IrRh2Al [P4/mmm]; PBEsol; ρ: 12.99 g/cm³; average nearest-neighbour interatomic distance: 2.635 Å; lattice parameter along the a axis: 2.729 Å; average of the 12 shortest interatomic distances from the Rh site: 2.680 Å
ZrGe2SiTe8 [C2/m]; LDA; ρ: 6.328 g/cm³; average nearest-neighbour interatomic distance: 2.780 Å; lattice parameter along the a axis: 14.32 Å; lattice constant b: 8.314 Å; c-axis lattice parameter: 5.667 Å; β (conventional cell): 90.73 degrees
Hf2ZrC3 [I4/mmm]; PBE; ρ: 10.54 g/cm³; average nearest-neighbour interatomic distance: 2.321 Å; lattice parameter along the a axis: 3.301 Å; c-axis lattice parameter: 14.01 Å; average of the 6 shortest interatomic distances from the Zr site: 2.339 Å
MnFePt6 [P4/mmm]; PBE; ρ: 17.68 g/cm³; average nearest-neighbour interatomic distance: 2.759 Å; lattice parameter along the a axis: 3.918 Å; c-axis lattice parameter: 7.840 Å; average of the 12 shortest interatomic distances from the Pt site: 2.771 Å
BaCaNb2O6 [Amm2]; PBEsol; ρ: 5.800 g/cm³; average nearest-neighbour interatomic distance: 2.149 Å; lattice parameter along the a axis: 4.036 Å; lattice constant b: 8.055 Å; c-axis lattice parameter: 8.088 Å; average of the 5 shortest interatomic distances from the Nb site: 2.017 Å
TlCl [Pm-3m]; PBEsol; ρ: 7.484 g/cm³; average nearest-neighbour interatomic distance: 3.257 Å; lattice parameter along the a axis: 3.761 Å; average of the 8 shortest interatomic distances from the Cl site: 3.257 Å [experiment: density = 7 g/cm³ (cubic, 293 K), a = 3.84 Å]
WGeSi2O8 [P3m1]; r2SCAN; ρ: 2.853 g/cm³; average nearest-neighbour interatomic distance: 1.690 Å; lattice parameter along the a axis: 5.359 Å; c-axis lattice parameter: 10.31 Å; average of the 4 shortest interatomic distances from the W site: 1.779 Å
B2NP [P-6m2]; rev-vdW-DF2; ρ: 2.253 g/cm³; average nearest-neighbour interatomic distance: 1.686 Å; lattice parameter along the a axis: 2.920 Å; c-axis lattice parameter: 6.649 Å; average of the 3 shortest interatomic distances from the B site: 1.686 Å
fcc Ge; PBE; ρ: 6.121 g/cm³; average nearest-neighbour interatomic distance: 3.032 Å; lattice parameter along the a axis: 4.287 Å; average of the 12 shortest interatomic distances from the Ge site: 3.032 Å [experiment: Ge (Fd-3m): density = 5.327 g/cm³ (298 K, given as specific gravity)]
ZrSi [Cmmm]; PBE; ρ: 5.430 g/cm³; average nearest-neighbour interatomic distance: 2.742 Å; lattice parameter along the a axis: 3.927 Å; lattice constant b: 4.855 Å; c-axis lattice parameter: 3.827 Å; average of the 12 shortest interatomic distances from the Zr site: 2.985 Å [experiment: ZrSi (phase not stated): density = 5.56 g/cm³ (X-ray)]
Sb5Al2P2As5 [R3m]; PBEsol; ρ: 4.492 g/cm³; average nearest-neighbour interatomic distance: 2.580 Å; lattice parameter along the a axis: 3.882 Å; c-axis lattice parameter: 93.42 Å; average of the 4 shortest interatomic distances from the Sb site: 2.860 Å
SrAuBi [P6_3/mmc]; PBE; ρ: 8.862 g/cm³; average nearest-neighbour interatomic distance: 3.084 Å; lattice parameter along the a axis: 4.897 Å; c-axis lattice parameter: 8.908 Å; average of the 3 shortest interatomic distances from the Au site: 2.827 Å [experiment: a = 4.792, c = 8.674 Å (295 K, X-ray diffraction)]
Fe2PdNi9 [Cmmm]; PBEsol; ρ: 9.461 g/cm³; average nearest-neighbour interatomic distance: 2.448 Å; lattice parameter along the a axis: 4.997 Å; lattice constant b: 14.99 Å; c-axis lattice parameter: 3.497 Å; average of the 12 shortest interatomic distances from the Pd site: 2.531 Å
1T-HfSe2 [P-3m1]; PBE+D3(BJ); ρ: 7.691 g/cm³; average nearest-neighbour interatomic distance: 2.666 Å; lattice parameter along the a axis: 3.714 Å; c-axis lattice parameter: 6.082 Å; average of the 6 shortest interatomic distances from the Hf site: 2.666 Å [experiment: density = 7.46 g/cm³, a = 3.76 Å (1T, single crystal, 20 K, electron diffraction in EELS spectrometer)]
ZrWC [Fmmm]; PBEsol; ρ: 12.27 g/cm³; average nearest-neighbour interatomic distance: 2.399 Å
SrSn2O3 [P21/m]; PBEsol; ρ: 6.047 g/cm³; average nearest-neighbour interatomic distance: 2.145 Å; lattice parameter along the a axis: 5.702 Å; lattice constant b: 4.334 Å; c-axis lattice parameter: 8.550 Å; β (conventional cell): 104.2 degrees
Ge3C [Cm]; PBEsol; ρ: 5.606 g/cm³; average nearest-neighbour interatomic distance: 2.108 Å; lattice parameter along the a axis: 16.07 Å; lattice constant b: 3.562 Å; c-axis lattice parameter: 7.330 Å; β (conventional cell): 103.1 degrees
TiRuNiAl [P4mm]; PBEsol; ρ: 7.415 g/cm³; average nearest-neighbour interatomic distance: 2.554 Å; lattice parameter along the a axis: 3.038 Å; c-axis lattice parameter: 5.693 Å; average of the 8 shortest interatomic distances from the Ru site: 2.590 Å
GaAl2BN4 [Aem2]; PBE; ρ: 4.132 g/cm³; average nearest-neighbour interatomic distance: 1.735 Å; lattice parameter along the a axis: 6.025 Å; lattice constant b: 6.028 Å; c-axis lattice parameter: 8.433 Å
Y2AlVO7 [Cm]; PBEsol; ρ: 3.994 g/cm³; average nearest-neighbour interatomic distance: 1.821 Å; lattice parameter along the a axis: 6.823 Å; lattice constant b: 9.171 Å; c-axis lattice parameter: 4.994 Å; β (conventional cell): 101.9 degrees
GeSSe [P21/m]; r2SCAN+D3(BJ); ρ: 4.770 g/cm³; average nearest-neighbour interatomic distance: 2.440 Å; lattice parameter along the a axis: 6.027 Å; lattice constant b: 3.506 Å; c-axis lattice parameter: 6.052 Å; β (conventional cell): 90.67 degrees [experiment: GeSSe (β): density = 3.6 g/cm³ (after shock compression)]
HfPtSe4 [P2/m]; PBE+D3(BJ); ρ: 8.520 g/cm³; average nearest-neighbour interatomic distance: 2.574 Å; lattice parameter along the a axis: 5.895 Å; lattice constant b: 3.738 Å; c-axis lattice parameter: 6.102 Å; β (conventional cell): 92.19 degrees
In [Pm-3m]; PBE (remark: doubtful); ρ: 6.410 g/cm³; average nearest-neighbour interatomic distance: 3.098 Å; average of the 6 shortest interatomic distances from the In site: 3.098 Å [experiment: In (face-centred tetragonal, I4/mmm): density = 7.31 g/cm³ (293 K)]
CsCl-type LiAg [Pm-3m]; PBE; ρ: 5.993 g/cm³; average nearest-neighbour interatomic distance: 2.744 Å; lattice parameter along the a axis: 3.169 Å; average of the 8 shortest interatomic distances from the Ag site: 2.744 Å [experiment: density = 5.99 g/cm³ (CsCl type), a = 3.168 Å (CsCl type)]